Calculated properties

Crystal & Symmetry & Case & Theory & Remark & Result & experiment \\
\hline
NbWV₂S₈ & P6̄m2 & spins ferromagnetic & PBE+D3(BJ) & - & formation energy -1.0 eV/atom & - \\
cubic perovskite BaMoO₃ & - & - & GGA-PBE & - & formation energy -2.4 eV/atom & formation enthalpy = -289 kcal/mol (298 K) \\
FeCoNi2 & R3m & - & GGA-PBEsol & - & formation energy 0.1 eV/atom & - \\
SrTiO3 & Pm-3m & on the lattice of SrSnO3 & HSE & - & calculated band gap 3.0 eV & unstrained SrTiO3 (Pm-3m): band gap = 3.2 eV (powder, photoelectrochemical photocurrent spectrum) \\
cubic PbTiO3 & Pm-3m & started as Pmmm & GGA-PBE & - & density 8.051 g/cm³; mean distance to the nearest neighbour 2.149 Å; lattice constant a 3.969 Å; shortest distance from Pb to another atom 2.806 Å & a = 3.97 Å (cubic); PbTiO3 (P4mm): density = 7.9 g/cm³ (single crystal) \\
zinc-blende AlAs & F-43m & +2.25% shear strain between [110] and [001] & r²SCAN & - & energy relative to the unstrained cell 2.121 meV/atom; shear stress 1.320 GPa & - \\
RuNi₃Si₈ & Cmmm & - & MACE-MPA-0 (machine-learned potential) & - & volume 14 Å³/atom & - \\
Te₂MoO₉ & Cmmm & - & GGA-PBEsol & - & density 4.650 g/cm³; mean distance to the nearest neighbour 1.904 Å; lattice constant c 3.808 Å & - \\
wurtzite aluminium antimonide & - & - & WC & without LO-TO splitting & highest zone-center phonon frequency 321 cm-1 & AlSb (F-43m): highest zone-centre phonon = 319 cm⁻¹ (infrared reststrahlen reflectivity) \\
D023 zirconium trialuminide & - & at 5 GPa & r²SCAN & - & change in volume -4.085 % & - \\
rock-salt titanium monocarbide & - & - & DFT-LDA & without LO-TO splitting & highest zone-center phonon frequency 552 cm-1 & - \\
α-magnesium sulphate & - & - & r²SCAN & - & longest distance from Mg to its first shell of neighbours 2.134 Å & - \\